Q: What does HSE06@PBE give for a two-dimensional crystal of 2H-Te₂W (4-layer slab)?
A: The conduction band minimum below the vacuum level is 3.45 eV.

Task: estimate the DFT (PBE) result for the (11-20) surface of GaAlN2 (P3m1) (7.9 Å film).
Answer: ionisation energy 5.67 eV

Q: What does PET-MAD-S 1.6 (machine-learned potential) give for a (112̄0)-oriented surface of PtRh (R3̄m) (film thickness 5.5 Å)?
A: The E_surf is 2.44 J m-2.

Q: What does DFT (PBEsol) give for CoCu₃Ni₂Rh₂ (Fmm2) (remark: doubtful: it includes the strain energy of another functional's geometry)?
A: The formation enthalpy is 0.12 eV/atom.

Task: estimate the PET-MAD-S 1.6+D3(BJ) (machine-learned potential) result for the (11-20) surface of Cd3SSeTe (P3m1) (6.6 Å film).
Answer: E_surf 0.46 J m-2

Q: What does DFT (PBE) give for TiTaAlC (P-3m1)?
A: The mean density of states in a window of roughly ±0.2 eV centred on E_F is 0.279 states/eV per atom.

Q: What does PET-OMat-S (machine-learned potential) give for GdGe₂Y (Amm2)?
A: The Hill shear modulus is 46.93 GPa, the polycrystalline Young's modulus (Hill) is 114.4 GPa, the isotropic Poisson ratio (VRH) is 0.219, the longitudinal sound speed in the polycrystalline material is 4.338 km/s, the transverse elastic wave velocity in the polycrystal is 2.603 km/s and the Θ_D (elastic) is 299.5 K.

Task: estimate the RPBE result for a neutral Ti vacancy in TiSiC2 (R3m) (28-atom cell).
Answer: calculated widest band gap in the vicinity of the Fermi level 0.386 eV and calculated ε(lowest unoccupied) − ε(highest occupied) 0.000 eV

Q: What does DFT (PBEsol) give for CdHgSeTe (P3m1) (remark: without LO-TO splitting)?
A: The top zone-centre optical mode is 175 cm⁻¹.

Q: What does r2SCAN+rVV10 give for a two-dimensional crystal of AsCl₃I₃Sb (P3) (1L nanosheet) (remark: doubtful)?
A: The ionisation energy is 7.04 eV.

Q: What does r2SCAN meta-GGA give for a (112̄0)-oriented surface of ordered AlP₀.₅As₀.₅ (R3m) (film thickness 7.9 Å)?
A: The conduction band minimum below the vacuum level is 4.29 eV.

Task: estimate the DFT (PBE) result for a (010)-oriented surface of MoW₂ (Fmmm) (film thickness 4.5 Å).
Answer: average nearest-neighbor distance 2.598 Å, slab thickness d between the centres of the outermost atoms 2.063 Å and shortest interatomic distance 2.586 Å

Task: estimate the DFT (PBE) result for a (112̄0)-oriented surface of ordered Mg₀.₅Cd₀.₅Se (R3m) (film thickness 8.6 Å).
Answer: conduction band minimum below the vacuum level 4.06 eV

Task: estimate the HSE06@PBE result for a film with its surfaces parallel to the (110) planes of BeP₂Sn (~10 Å thick, indexed on the ordered crystal's axes, outermost P replaced by Sb).
Answer: calculated band gap E_g 0.86 eV

Q: What does MACE-MPA-0+D3(BJ) (machine-learned potential) give for Ba2N2C2S2ICl (Pm)?
A: The atomic volume is 26.0 Å³/atom.

Q: What does PBE+D3(BJ) give for neutral V_O (next to 2 Si and 1 Sn) in ordered Sn₀.₅Si₀.₅O₂ (P4̄2₁m) (24-atom cell, chemical potentials of the pure elements) (remark: doubtful: it includes the strain energy of another functional's geometry)?
A: The formation enthalpy is 3.81 eV.

Q: What does HSE06@PBE give for a two-dimensional crystal of orthorhombic GeS (Pnma) (3-layer slab)?
A: The conduction band minimum below the vacuum level is 3.27 eV.
In the lab, GeS (Pnma) shows an electron affinity of 4.11 eV (photoemission ionisation energy minus band gap).

Q: What does DFT (PBE) give for Zr4Al2SbP (Pm)?
A: The atomic volume is 19.8 Å³/atom.

Task: estimate the DFT-LDA result for a (101̄0)-oriented surface of wurtzite AlP (film thickness 13.3 Å).
Answer: ionisation energy 5.82 eV

Q: What does r2SCAN meta-GGA give for neutral V_Mn in B₂Mn (P6/mmm) (supercell size: 24 atoms, chemical potential limit: B-rich) (remark: doubtful: it includes the strain energy of another functional's geometry)?
A: The formation enthalpy is 0.43 eV.

Task: estimate the DFT (PBEsol) result for the (100) surface of Mg4CdS5 (I-4m2) (8.1 Å film).
Answer: average nearest-neighbor distance 2.401 Å, slab thickness d between the centres of the outermost atoms 6.394 Å and shortest interatomic distance 2.363 Å

Q: What does DFT-LDA give for a two-dimensional crystal of ordered Al₀.₂₅In₀.₇₅Se (P1) (4-layer slab)?
A: The calculated band gap E_g is 1.20 eV.

Q: What does DFT-LDA give for CNTi₂ (Cmmm) (remark: doubtful: it includes the strain energy of another functional's geometry)?
A: The formation enthalpy is -1.62 eV/atom.

Q: What does HSE03 give for neutral V_O in rhombohedral BiFeO₃ (30-atom supercell)?
A: The calculated widest band gap in the vicinity of the Fermi level is 1.235 eV, the calculated ε(lowest unoccupied) − ε(highest occupied) is 1.235 eV, the net spin magnetization integrated over the cell is 0.000 μB and the maximum site-projected spin moment is 3.927 μB.

Task: estimate the DFT (PBEsol) result for a (112̄0)-oriented surface of Al₂As₂In₃P₃ (R3m) (film thickness 4.1 Å).
Answer: calculated band gap E_g 1.84 eV

Q: What does DFT-LDA give for a (101̄0)-oriented surface of 2H-CSi (hydrogen-terminated film, 13.3 Å thick)?
A: The centre-to-centre vertical distance between the film's highest and lowest atoms other than hydrogen is 11.43 Å and the minimum interatomic distance excluding H atoms is 1.859 Å.

Q: What does DFT (PBEsol) give for a (111)-oriented surface of L12 Fe₃Ni (film thickness 10.0 Å)?
A: The mean density of states in a window of roughly ±0.2 eV centred on E_F is 1.286 states/eV per atom, the spin polarization P close to the Fermi level is -17.89 % and the maximum site-projected spin moment is 2.594 μB.

Q: What does HSE06 hybrid DFT give for a (112̄0)-oriented surface of Al₄GaP₃Sb₂ (R3m) (film thickness 8.1 Å)?
A: The calculated minimum direct band gap is 1.821 eV.

Task: estimate the MACE-MPA-0 (machine-learned potential) result for AlGa₂N₃ (Cmc2₁).
Answer: atomic volume 11.4 Å³/atom

Task: estimate the r2SCAN meta-GGA result for neutral V_C (site 1 of 2) in C₂NTa₆ (P312) (27-atom supercell).
Answer: average outward displacement of the defect's nearest neighbors -0.007 Å and greatest distance moved by any host atom 0.031 Å

Q: What does PBE+D3(BJ) give for P_Te (site 4 of 4) in ordered W₀.₅Mo₀.₅Te₂ (P2₁/m) (doped with 12.5% phosphorus)?
A: The lattice parameter a is 6.282 Å, the lattice parameter b is 3.428 Å, the mean dopant–neighbour distance over the 3 closest atoms is 2.481 Å and the ΔV_atom/V_atom is -3.174 %.

Q: What does DFT (PBE) give for AlN₃Sc₂ (C2/m)?
A: The mean bond length at the Al site for 6-fold coordination is 2.160 Å.